Tc3Ru in P63/mmc | r2SCAN meta-GGA | volume per atom: 14.0 Å³ per atom
YFe2Ga in Pmma | r2SCAN meta-GGA | volume per atom: 17.1 Å³ per atom
CaBeSi$_{2}$As$_{4}$ in I$\bar{4}$ | r2SCAN meta-GGA | volume per atom: 22.9 Å³ per atom
Y$_{2}$Se$_{3}$ in Fddd | r2SCAN meta-GGA | volume per atom: 29.1 Å³ per atom
YRh$_{5}$ in P6/mmm | r2SCAN meta-GGA | volume per atom: 16.6 Å³ per atom [experiment: volume 16.38 Å³/atom (diffraction)]
fcc La in Fm$\bar{3}$m, treated as non-magnetic | r2SCAN meta-GGA | volume per atom: 36.9 Å³ per atom [experiment: La (Fm-3m): volume 37.13 Å³/atom (diffraction)]
Ca$_{4}$H$_{6}$O in P4$_{2}$/nmc | HSE06 hybrid DFT | volume per atom: 14.4 Å³ per atom
Sc$_{3}$Co$_{2}$ in C2/m | r2SCAN meta-GGA | volume per atom: 18.1 Å³ per atom